Computed values

With WC, we obtain for tetragonal Fe₂CoNi in P4/mmm, #123 a net moment of 1.94 μB/atom.

Calculations on La2ScAlSe6 in P4/mmm with mBJ (remark: doubtful) yield a hole mass (harmonic mean over directions) of 0.652 m_e.

With EAM (force field), we obtain for CuAl3 in Pm-3m a volume of 13.7 Å³/atom.

With DFT-LDA, we obtain for In in I4/mmm a density of states within about 0.4 eV of the Fermi level of 0.452 states/eV per atom and a highest zone-centre vibration of the computed cell of 97.17 cm⁻¹.

With rSCAN, we obtain for cubic Sr₂ZrSnO₆ in Fm3̄m, #225 a computed band gap of 4.97 eV.

With GGA-PBEsol, we obtain for La2Co3 in Cmce a volume of 18.1 Å³/atom. In the lab, it shows a volume of 19.59 Å³/atom (diffraction).

Calculations on MgNd2Cu2 in P4/mbm with GGA-PBEsol yield a volume of 22.2 Å³/atom. Measurements on it find a volume of 23.26 Å³/atom (diffraction).

With PW91, we obtain for RuNi in R-3m (+2% biaxial strain in the (0001) plane) a density of states within about 0.2 eV of the Fermi level of 1.459 states/eV per atom.

Calculations on cubic Ba₂CaOsO₆ in Fm3̄m, #225 (at 3 gigapascals) with DFT-LDA yield a net moment of 0.00 μB/atom.

With GGA-PBEsol, we obtain for tetragonal KBiTi₂O₆ in P4/mmm, #123 (same cell size and shape as KBiHf₂O₆) (remark: doubtful) a hole mass (harmonic mean over directions) of 1.698 m_e.

Calculations on rhombohedral Hf₄ZrCN₄ in R3m, #160 with SevenNet-l3i5 (machine-learned potential) yield a volume of 12.0 Å³/atom.

With PBE+D3(BJ), we obtain for In2B4As3P3 in Amm2 a density of 4.533 g/cm³, a mean distance to the nearest neighbour of 2.057 Å, a lattice constant a of 5.723 Å, a lattice constant b of 3.167 Å, a lattice constant c of 23.87 Å and a mean distance from the As site to its first shell of neighbours of 1.979 Å.